DFT results

| crystal | space group | functional | result | experiment |
|---|---|---|---|---|
| BaMg2P2 | P-3m1 | HSEsol | theoretical min. direct gap 2.43 eV; crystal density 3.36 g/cm^3; energy above the lowest-energy combination of other phases -120 meV atom⁻¹ | - |
| chalcopyrite cadmium germanium phosphide | - | hybrid DFT (HSE06) | theoretical min. direct gap 1.68 eV | band gap = 1.8 eV |
| Rb2AgIrBr6 | R-3m | hybrid DFT (HSE06) | theoretical min. direct gap 2.38 eV | - |
| trigonal Li3YBi2 | P-3m1 | hybrid DFT (HSE06) | theoretical min. direct gap 1.11 eV | - |
| monoclinic KCuCoF7 | P2_1 | r²SCAN+U | theoretical min. direct gap 1.96 eV | - |
| tetragonal La3LuO4Cl4 | P4mm | hybrid DFT (HSE06) | theoretical min. direct gap 5.87 eV; crystal density 5.86 g/cm^3; energy above the lowest-energy combination of other phases 34 meV atom⁻¹ | - |
| tetragonal magnesium germanium phosphide | P4_12_12 | hybrid DFT (HSE06) | theoretical min. direct gap 2.32 eV | MgGeP2 (sphalerite, F-43m): band gap = 2.0 eV |
| trigonal Na2TeBr6 | P-31m | HSEsol | theoretical min. direct gap 3.27 eV; crystal density 3.60 g/cm^3 | - |
| monoclinic Sr3LaP3 | Cc | hybrid DFT (HSE06) | theoretical min. direct gap 1.78 eV | - |
| Ba2ZrO4 | I4/mmm | hybrid DFT (HSE06) | theoretical min. direct gap 3.92 eV | - |
| tetragonal BOBr | P4_1 | hybrid DFT (HSE06) | theoretical min. direct gap 5.63 eV | - |
| trigonal Zn2Ru(CN)6 | P-31m | DFT (r2SCAN) | theoretical min. direct gap 3.07 eV | - |